First-principles data

CaLa$_{2}$CoO$_{6}$ [R-3] by r2SCAN+U -> calculated band gap 1.97 eV
Sc$_{6}$MnBi$_{2}$ [P-62m] by DFT (PBEsol) -> incompressibility 74 GPa
Ti$_{4}$MoTe$_{4}$ [I4/m], (210) face by r2SCAN+rVV10 -> vacuum work function 3.83 eV
MoO$_{2}$ (molybdenum(IV) oxide) [Pnma] by r2SCAN+U -> highest magnetic moment on any atom 1.24 μ_B, saturation magnetisation μ_0M_s 0.65 T, magnitude of the spin polarization at the Fermi level 100 %, ferromagnetic stabilization energy relative to the lowest competing magnetic order 22 meV per magnetic atom
Hf$_{4}$CdC$_{3}$ [P6$_{3}$/mmc] by r2SCAN meta-GGA -> ΔE$_{f}$ -0.88 eV per atom
Mg$_{2}$TiO$_{4}$ (dimagnesium titanate) [P4$_{1}$22] by r2SCANh -> average volume per atom 10.6 Å^3/atom
C54 titanium disilicide [Fddd], (001) face by r2SCAN meta-GGA -> vacuum work function 3.60 eV [lab value: TiSi2 (Fddd): work function = 4.1 eV]
Fe2Mo3O12 [Pbcn] by HSE06, on the structure from r2SCAN+U -> high-frequency relative permittivity 3.61
Ta2Mo2O11 [R-3m] by r2SCAN+rVV10 -> mass per unit volume 5.30 g/cm³, formation energy with respect to competing phases 16 meV atom⁻¹, cohesive energy E$_{c}$ 6.56 eV per atom
CuSn$_{4}$S$_{8}$ [F-43m], (111) face by r2SCAN meta-GGA -> γ$_{surf}$ 0.07 J m-2
beta-cadmium(II) oxalate by Kwant, on bands from HSE06 with spin-orbit coupling (remark: or less) -> tunnelling current at a reverse bias of 0.3 V -6 log₁₀ of A/cm²
RhSnS [P2$_{1}$/c] by HSE06 hybrid DFT -> calculated lowest direct bandgap 0.90 eV
MgCdTeS [R3m] by r2SCAN+rVV10 -> lattice thermal conductivity along the most conductive direction at 300 K (BTE, r2SCAN) 7.83 W/m-K
NaBiGeTe$_{3}$ [P3m1], (10-12) face by r2SCAN+rVV10 -> γ$_{surf}$ 0.34 J m-2
wurtz-stannite Ag$_{2}$HgGeS$_{4}$, carriers: holes, per-atom: 0.05 by r2SCAN meta-GGA -> superconducting critical temperature T$_{c}$ at a hole concentration of 0.05 per atom in r2SCAN 0.1 K, superconducting T$_{c}$ from an anisotropic r2SCAN calculation at a hole concentration of 0.05 per atom 0.2 K, r2SCAN electron-phonon coupling constant λ at a doping of 0.05 holes per atom 0.357, logarithmic average frequency of the Eliashberg function α²F(ω) from r2SCAN with 0.05 doped holes per atom 7.7 meV
Ba$_{2}$Bi$_{2}$O$_{5}$ [P2$_{1}$/c] by DD-RSH-CAM with spin-orbit coupling -> calculated band gap 3.43 eV
Ba$_{8}$HfTi$_{7}$O$_{24}$ [I4mm] by r2SCANh -> net magnetic moment μ 0.00 μB/atom
Ba$_{2}$LuCuO$_{4}$ [P4/mmm] by HSE06, on the structure from r2SCAN -> electronic contribution to the relative permittivity at the HSE06 level 3.88
cubic perovskite KPaO$_{3}$ by r2SCAN meta-GGA -> G 68 GPa, Young's modulus of elasticity 176 GPa
Ti$_{3}$GaN [Pm-3m] by r2SCAN meta-GGA -> net magnetic moment μ 0.00 μB/atom
Li2ZnCl4 [Pnma] by r2SCAN meta-GGA -> average volume per atom 20.4 Å^3/atom [lab value: volume = 20.68 Å³/atom (diffraction)]
Co [Fm-3m] by r2SCAN, Reuss's bound at 300 K -> bulk modulus (Reuss bound) at 300 K calculated with r²SCAN 200.9 GPa [lab value: bulk modulus = 187 GPa (fcc)]
Lu$_{6}$WO$_{12}$ [R-3] by Boltzmann equation in r2SCAN -> off-diagonal share of the lattice thermal conductivity at 300 K from r2SCAN Boltzmann transport 11.67 %, κ$_{L}$,max/κ$_{L}$,min at 300 K (r2SCAN, BTE) 1.28, smallest principal value of the lattice thermal conductivity tensor at 300 K from the Boltzmann transport equation with r²SCAN 3.68 W/m-K, average phonon broadening relative to mode frequency at 300 K from the BTE with the r2SCAN functional 2.44 %, average lattice thermal conductivity at 300 K from the Boltzmann transport equation with r2SCAN 4.03 W/m-K, average lattice thermal conductivity at 300 K for a grain size of 20 nm (r2SCAN) 1.93 W/m-K
Na$_{3}$InF$_{6}$ (sodium hexafluoroindate) [P2$_{1}$/c], (001) face by r2SCAN meta-GGA -> γ$_{surf}$ 0.48 J m-2